| Formula | Symmetry | System | Theory | Remark | Calculated VBM–CBM gap [eV] | measured |
|---|---|---|---|---|---|---|
| 2H-molybdenum(IV) telluride | P6_3/mmc, No. 194 | uniaxial [11-20] strain of -1% | rMS-RPBEl | - | 0.9 | unstrained MoTe2 (2H hexagonal, P63/mmc): band gap 0.83 eV |
| ordered YInSe2.5S0.5 | Cm, No. 8 | uniaxial [001] strain of -1.5% | r2SCAN+D3(BJ)-ATM | - | 0.8 | - |
| stannite AZTS | - | +1% biaxial strain in (110), no Poisson relaxation | vdW-DF3-opt1 | doubtful: the gap is so narrow that the bands may be crossed or inverted | 0.1 | - |
| intermetallic Sr2CaZn3 | P4/mmm, No. 123 | - | PBEsol | - | 0.0 | - |
| ScInCdAl | Pmmm | - | HSE06 | - | 0.0 | - |
| rubidium thallium iodide (Rb2TlI3) | Immm, No. 71 | - | optB86b-vdW | - | 3.4 | - |
| In2BP3 | I-4m2, No. 119 | uniaxial [001] strain of +1.5% | r2SCAN | - | 0.6 | - |
| Cs2TiSe3 | Cmcm | - | HSE06 | - | 1.9 | - |
| ordered HfSeTe0.5S0.5 | Pm, No. 6 | - | rev-vdW-DF2 | - | 0.0 | - |
| intermetallic MnAu5 | P-62m, No. 189 | [0001]–[1-100] shear strain: +2.25% | r2SCAN+rVV10 | - | 0.0 | - |
| cesium lanthanum zinc telluride (CsLaZnTe3) | Cmcm, No. 63 | - | HSE06 | - | 2.3 | band gap 2.12 eV (orthorhombic, approximate) |
| Cu2InGaS4 | I-4 | +1.8% shear strain between [001] and [110] | HSE06 | - | 1.7 | - |
| NaAlHfO4 | I-4 | on the lattice of NaAlVO4 | PBEsol | - | 4.4 | - |
| ordered CaSi0.5Ge1.5O5 | P-1, No. 2 | - | r2SCAN+rVV10 | - | 3.8 | - |
| ordered Cd0.5Hg0.5S0.25Te0.75 | P3m1, No. 156 | - | r2SCAN | - | 0.0 | - |
| GaB2Sb3 | P3m1 | - | HSE12 | doubtful | 0.4 | - |
| ordered Mg0.5Zn0.5Te | Pmc2_1, No. 26 | (100) biaxial strain, ε = -2.4% | r2SCANh | - | 2.6 | - |
| ordered In0.5Sc0.5N | I-42d, No. 122 | in the InGaN2 lattice | LDA | - | 2.3 | - |
| VAgBaNaSe4 | I-4, No. 82 | - | r2SCAN | - | 0.0 | - |
| YLuV2O8 | I-4 | on the lattice of LuInV2O8 | HSE06 | - | 4.5 | - |
| BiLaNa2TeS3 | Pm, No. 6 | - | evGW@r2SCAN | - | 3.1 | - |
| Ca2BiSb2 | Immm | -1.2% biaxial strain in the (100) plane | r2SCAN | - | 0.0 | - |
| indium gallium aluminum antimonide (In3Ga3AlSb7) | R3m, No. 160 | - | HSE12 | - | 0.6 | - |
| ordered Ba0.25Sr0.75C2 | C2, No. 5 | - | HSE06 | - | 3.6 | - |